formula; symmetry; functional; calculated energy band gap [eV]; experiment
SnO; R-3; optB86b-vdW; 1.48; SnO (P4/nmm): band gap 0.7 eV
SbCl5·H2O; P1, triclinic; HSE06; 3.56; -